First-principles data

LiSr2(CN2)Br3 (Fd-3m) by r2SCAN → maximum phonon frequency 2144 cm⁻¹, average phonon frequency ⟨ω⟩ 298 cm⁻¹, Debye temperature from the first moment of the phonon density of states 573 K, width of the largest phonon bandgap 748 cm⁻¹, zero-point energy 55.5 meV atom⁻¹, mass-specific isochoric heat capacity at 298 K 0.411 kJ/(kg K)
MgPtAu2O4 (P2/m) by r²SCAN + SOC (remark: The undoped crystal's own electrons and holes change the coefficient by 10 μV/K or more up to 10¹⁹ per cm³ at 300 K, up to 10¹⁹ at 600 K and up to 10²⁰ at 900 K, and the second set's often at heavier doping and lower temperature too. Those values hang on the gap, and on giving electrons and holes the same relaxation time. r2SCAN usually makes a gap too narrow. HSE06 gives these bands a gap of 0.75 eV) → relaxation-time-normalized conductivity at 300 K (undoped, third-highest principal value) 0.10 ×10¹⁸ per Ω m s, relaxation-time-normalized conductivity at 600 K (undoped, third-highest principal value) 0.75 ×10¹⁸ per Ω m s, relaxation-time-normalized conductivity at 900 K (undoped, third-highest principal value) 1.9 ×10¹⁸ per Ω m s
SrPdSn3 (I4mm) by r2SCAN → Sr-projected ⟨ω_ph⟩ 81 cm⁻¹, Pd-projected ⟨ω_ph⟩ 123 cm⁻¹, Sn-projected ⟨ω_ph⟩ 106 cm⁻¹
La3ZrSb5 (P6_3/mcm) by r²SCAN+rVV10 → maximum phonon frequency 224 cm⁻¹, average phonon frequency ⟨ω⟩ 111 cm⁻¹, Debye temperature from the first moment of the phonon density of states 213 K, width of the largest phonon bandgap 0 cm⁻¹, zero-point energy 20.6 meV atom⁻¹, mass-specific isochoric heat capacity at 298 K 0.196 kJ/(kg K); vs experiment: Debye temperature = 233 K (calorimetric, relaxation calorimetry)